First-principles data

Calculations on CuHgO (P21/m) with r²SCAN yield an average first-shell bond length around the Hg site of 2.814 Å.

With HISS, we obtain for Ir2PtGe4 (R-3m) a cell volume per atom of 16.5 A^3/atom.

With GGA-PBEsol, we obtain for NiRu4 (Immm) a formation energy of 0.12 eV atom⁻¹.

Calculations on AlAgCo2 (P4/mmm) (cell parameters taken from Co2CuAl) with rev-vdW-DF2 yield an average DOS within approximately ±0.2 eV of the Fermi level of 1.009 states/eV per atom, an average electron speed at the Fermi level of 2.336 10⁵ m/s, a spin polarisation in the vicinity of the Fermi level of -64.32 % and a largest atomic spin magnetic moment of 0.889 μB.

With EV93, we obtain for ordered Sc2S0.5Se2.5 (C2/m) an average DOS within approximately ±0.2 eV of the Fermi level of 0.064 states/eV per atom.

Calculations on InKP2S7 (C2) (under 0.5 GPa pressure) with GGA-PBEsol yield an average electron effective mass of 1.19 m_e.

Calculations on Cu2BeSiTe4 (I-42m) with r²SCAN yield a cell volume per atom of 25.1 A^3/atom.

With HSE12, we obtain for ordered MoS0.5Se1.5 (P3m1) a calculated lowest direct band-gap energy E_dir of 1.677 eV.

With GGA-PBEsol, we obtain for B2 InY (Pm-3m) a cell volume per atom of 25.3 A^3/atom. Experiment gives it a volume of 27.65 Å³/atom (diffraction).

With r²SCAN+D3(BJ), we obtain for C14H8Hg2I4S6 (P-1) ((001) biaxial strain, ε = +2.25%) a cell volume per atom of 18.5 A^3/atom. Experimentally, unstrained C14H8Hg2I4S6 (P-1) has a volume of 17.91 Å³/atom (100 K, diffraction).

Calculations on NiCo5Al2 (I4/mmm) with GGA-PBEsol yield a density ρ of 7.718 g/cm^3, a ⟨dNN⟩ of 2.463 Å, a lattice parameter along the a axis of 4.926 Å, a lattice parameter c of 7.222 Å and an average Al-site bond length (12 nearest neighbors) of 2.493 Å.

With GFN1-xTB (tight binding), we obtain for In2Al6As7Bi (P3m1) a cell volume per atom of 24.4 A^3/atom.

With HSE, we obtain for titanium orthosilicate (F-43m) a calculated E_gap of 5.95 eV.

With SCAN+rVV10, we obtain for NbRb3O4 (I-42m) ((100) biaxial strain, ε = +1.5%) a hole eff. mass (directional harmonic avg.) of 4.066 m_e.

With r²SCAN, we obtain for copper germanium sulfide (Imm2) a lattice parameter along the a axis of 3.746 Å, a cell parameter along the b axis of 11.10 Å, a lattice parameter c of 5.277 Å, a density ρ of 4.478 g/cm^3, a ⟨dNN⟩ of 2.246 Å and a minimum distance from S to its nearest neighbors of 2.210 Å. As measured, Cu2GeS3 (α, tetragonal) has a density of 4.46 g/cm³ (experimental).

With MACE-MPA-0 (machine-learned potential), we obtain for Ga3Fe2 (P-3m1) a C44 of 46.08 GPa, an isotropic Poisson ratio (VRH) of 0.303, a vL (polycrystal) of 4.871 km/s, a vt (polycrystal) of 2.589 km/s and a Debye temperature from elastic constants of 352.1 K.

With rev-vdW-DF2, we obtain for InSbSSe2 (P3m1) a lowest optical-branch frequency at the BZ center (negative for an imaginary mode) of 39.37 cm-1, an energy at which optical absorption first reaches 10 per micrometre of 1.501 eV, a R(589 nm) of 43.91 %, a real part of the complex refractive index at 589 nm of 3.938, an Im(ñ) at 589 nm of 1.924 and a real part of the complex refractive index at 193 nm of 1.194.

Calculations on FeCo4In5 (P4/mmm) with SevenNet-l3i5 (machine-learned potential) (remark: without LO-TO splitting) yield an ω_max(Γ) of 198 cm-1.

With rev-vdW-DF2, we obtain for Zr2HfSSe5 (P3m1) a cell volume per atom of 24.6 A^3/atom.

With MACE-MPA-0 (machine-learned potential), we obtain for titanium tritelluride (P4/mmm) (cell parameters taken from SnTe3) a bulk modulus of 29 GPa.

Calculations on Ti5Si (Cmmm) with r²SCAN+SOC yield a cell volume per atom of 16.1 A^3/atom.

With LDA, we obtain for InFe4Ti (F-43m) (remark: doubtful) a lowest optical-branch frequency at the BZ center (negative for an imaginary mode) of 166.7 cm-1.

Calculations on CoPd2PtTe6 (R-3) (at 1 GPa) with r²SCAN yield an average DOS within approximately ±0.2 eV of the Fermi level of 0.460 states/eV per atom.

Calculations on ordered In0.75Ga0.25Bi (R-3m) with HSE yield a calculated E_gap of 0.00 eV.

With GGA-PBEsol, we obtain for chalcopyrite copper gallium disulfide ((110) biaxial strain, ε = -3.6%) an E(ε) − E(0) of 26.29 meV per atom and an average in-plane stress (tensile positive) of -6.111 GPa.

With AM05+SOC, we obtain for Ag3Ti (Fm-3m) an average DOS within approximately ±0.2 eV of the Fermi level of 0.939 states/eV per atom.

With PET-OMAD-S+D3(BJ) (machine-learned potential), we obtain for WSeTe (P-3m1) (C2/m chemical order, 10% hetero-pairs) an energy relative to the C2/m ordering with 65% unlike pairs of 17.86 meV per atom.

With GLLB-SC, we obtain for alpha-mercuric sulfide (shear strain of +3% between the [1-100] and [11-20] directions) a calculated E_gap of 2.82 eV. As measured, unstrained HgS (hexagonal, P3121) has a band gap of 2.0 eV (300 K).

Calculations on C16H6S6 (C2/c) (at 2 GPa) with r²SCAN+D3(BJ) (remark: doubtful) yield an average electron effective mass of 2.31 m_e.

With PET-OMAD-S (machine-learned potential), we obtain for Pb2SrTe3 (P-3m1) a cell volume per atom of 34.5 A^3/atom.

Calculations on V3Se (I-42m) with SCAN+rVV10 yield an average DOS within approximately ±0.4 eV of the Fermi level of 0.823 states/eV per atom.

With sX-LDA, we obtain for VKCs2Br6 (Fm-3m) (FM ordering) a magnetic moment per atom of 0.20 Bohr magnetons per atom.